{"compound": "cotunnite-type ZrO2", "space_group": "Pnma", "method": "TPSS", "remark": "doubtful: it includes the strain energy of another functional's geometry", "energy relative to the fluorite structure [meV/atom]": 13.99}
{"compound": "ReFeAs", "space_group": "P-62m", "system": "under 7.5 GPa", "method": "PBEsol", "density of states within about 0.2 eV of the Fermi level [states/eV per atom]": 0.713, "spin polarisation near the Fermi level [%]": 21.86, "largest spin moment on one atom [μB]": 0.299}
{"compound": "Al3B5P8", "space_group": "P3m1", "method": "PBE+D3(BJ)", "energy of formation [eV per atom]": 0.03}
{"compound": "Ba2Sn2Se3Te3", "space_group": "P-6m2", "method": "PBEsol", "density of states within about 0.2 eV of the Fermi level [states/eV per atom]": 0.398}
{"compound": "ordered Sn0.5Ge2Si0.5N4", "space_group": "C2/m", "system": "biaxially strained by -1.2% in the (010) plane", "method": "PBE", "mean electron mass [electron masses]": 0.20}
{"compound": "GeSi4C7", "space_group": "P-6", "system": "+2.25% shear, axes [11-20] and [1-100]", "method": "PBE+D3", "remark": "doubtful: the gap is so narrow that the bands may be inverted", "hole mass (harmonic mean over directions) [m_e]": 0.232}
{"compound": "GaAlO3", "space_group": "R32", "system": "+3% shear strain between [11-20] and [1-100]", "method": "PBEsol", "energy relative to the unstrained cell [meV/atom]": 3.265, "shear stress [GPa]": 3.796}
{"compound": "AlTaO4", "space_group": "P-4m2", "method": "PBE", "volume [Å³ per atom]": 10.1, "experiment": "AlTaO4 (C2/m): volume 11.73 Å³/atom (diffraction)"}
{"compound": "SnO2", "space_group": "Fddd", "method": "TPSS", "calculated band gap [eV]": 2.27, "experiment": "SnO2 (phase not stated): band gap 3.6 eV (macroscopic bulk)"}
{"compound": "Mn2AsCl", "space_group": "P4mm", "system": "biaxially strained by +1.2% in the (001) plane", "method": "LDA", "largest spin moment on one atom [μB]": 3.306}
{"compound": "HgZn2Sn", "space_group": "F-43m", "system": "under 1 GPa", "method": "WC", "density of states within about 0.2 eV of the Fermi level [states/eV per atom]": 0.381, "mean Fermi velocity [10⁵ m/s]": 11.40}
{"compound": "Li2AgSn", "space_group": "F-43m", "system": "at 20 GPa", "method": "PET-MAD-S 1.6 (machine-learned potential)", "volume [Å³ per atom]": 13.8, "experiment": "Li2AgSn (F-43m) at ambient pressure: volume 17.58 Å³/atom (diffraction)"}
{"compound": "InAl5N6", "space_group": "P3m1", "system": "+5.4% shear strain between [0001] and [11-20]", "method": "RPBE", "calculated band gap [eV]": 1.61}
{"compound": "TaMoS2Te2", "space_group": "P3m1", "method": "r2SCAN", "remark": "doubtful: it includes the strain energy of another functional's geometry", "energy of formation [eV per atom]": -0.64}
{"compound": "4H-SiC", "system": "+3.6% (0001) biaxial strain, out-of-plane dimension fixed", "method": "LDA", "mean electronic relative permittivity": 7.365, "experiment": "unstrained SiC (4H, P63mc): electronic permittivity 6.78 (along c)"}
{"compound": "VSnS4", "space_group": "P3m1", "system": "biaxially strained by +0.5% in the (0001) plane", "method": "LDA", "calculated band gap [eV]": 0.00}
{"compound": "GeSiO4", "space_group": "Cmmm", "system": "+2% uniaxial strain along [100]", "method": "rigid-ion Morse (force field)", "energy relative to the unstrained cell [meV/atom]": 3.584, "uniaxial stress, positive in tension [GPa]": 6.322}
{"compound": "MoSSe", "system": "nanosheet, biaxial strain ε∥ = +2%", "method": "PBE", "remark": "without LO-TO splitting", "top optical phonon [cm⁻¹]": 420}
{"compound": "MgCu2-type ScAl2", "system": "under 6 GPa", "method": "PET-OMat-S (machine-learned potential)", "volume [Å³ per atom]": 17.1}
{"compound": "InB7N8", "space_group": "Cm", "method": "r²SCAN+D3(BJ)", "density [g/cm³]": 2.819, "mean distance to the nearest neighbour [Å]": 1.488, "lattice constant a [Å]": 16.32, "lattice constant b [Å]": 2.531, "lattice constant c [Å]": 8.687, "β of the conventional cell [°]": 96.58}
{"compound": "ordered Ga0.75Al0.25N", "space_group": "Cm", "system": "biaxially strained by -1% in the (001) plane", "method": "PBE", "lattice constant a [Å]": 11.65, "lattice constant b [Å]": 3.164, "lattice constant c [Å]": 5.546, "density [g/cm³]": 5.354, "mean distance to the nearest neighbour [Å]": 1.928, "shortest distance from Al to its first shell of neighbours [Å]": 1.908}
{"compound": "CsCl-type ScAl", "system": "biaxially strained by -0.5% in the (001) plane", "method": "optB88-vdW", "lowest optical phonon at the zone centre (negative if imaginary) [cm⁻¹]": 266.5}
{"compound": "ordered In0.5Ga0.5As0.75P0.25", "space_group": "P3m1", "method": "HSE06", "calculated band gap [eV]": 0.92}
{"compound": "ordered Sn0.5Ge0.5Se", "system": "nanosheet, biaxial strain ε∥ = +1.2%", "method": "rev-vdW-DF2", "mean electron mass [electron masses]": 0.23}
{"compound": "Ga2NAs", "space_group": "P-4m2", "method": "PBE", "energy of formation [eV per atom]": -0.14}
{"compound": "cubic CaHfO3", "system": "under 8 GPa", "method": "r2SCAN", "mean electron mass [electron masses]": 0.50}
{"compound": "HfPtS4", "space_group": "P2/m", "system": "biaxially strained by +3% in the (100) plane", "method": "HSE06@PBE", "calculated band gap [eV]": 1.25}
{"compound": "NbMnCoAl", "space_group": "F-43m", "method": "rSCAN", "volume [Å³ per atom]": 12.8}
{"compound": "MnCo3", "space_group": "P2/m", "method": "PBE", "mean distance from the Co site to its 8 nearest neighbours [Å]": 2.466}
{"compound": "Li8PbO6", "space_group": "R-3", "method": "PBEsol", "volume [Å³ per atom]": 9.2, "experiment": "volume 9.24 Å³/atom (diffraction)"}
{"compound": "LuMn4Al8", "space_group": "I4/mmm", "method": "r2SCAN", "volume [Å³ per atom]": 14.1}
{"compound": "sinoite (Si2N2O)", "system": "+2% strain along the [100] axis, no transverse cell relaxation", "method": "PET-MAD-S 1.6+D3(BJ) (machine-learned potential)", "energy relative to the unstrained cell [meV/atom]": 4.390, "uniaxial stress, positive in tension [GPa]": 6.076}